DFT-LDA predicts that NdNi6Ge4 (space group P-6m2) has an E_form of -0.54 eV atom⁻¹.
r²SCAN+rVV10 gives MgBe2Te3 (space group Cc, No. 9) an E_form of -0.61 eV atom⁻¹.
r2SCAN meta-GGA predicts that LaHfPd6 (space group P4/mmm) has an E_form of -0.85 eV atom⁻¹.
r²SCAN+rVV10 predicts that rocksalt NaCl (space group Fm-3m, No. 225) has an E_form of -2.15 eV atom⁻¹. In experiments on NaCl (Fm-3m), the formation enthalpy is -411 kJ/mol (298 K, thermochemical table).
r2SCAN meta-GGA gives SrBi2Te4 (space group R-3m, No. 166) an E_form of -0.74 eV atom⁻¹.
r2SCAN meta-GGA predicts that Pb16Zn4Ti4Nb7AsO48 (space group Cm, No. 8) has an E_form of -2.14 eV atom⁻¹.
r2SCAN meta-GGA predicts that PaIr3 (space group Pm-3m) has an E_form of -0.89 eV atom⁻¹.
r²SCAN+rVV10 predicts that PdSeS (space group P212121, No. 19) has an E_form of -0.32 eV atom⁻¹.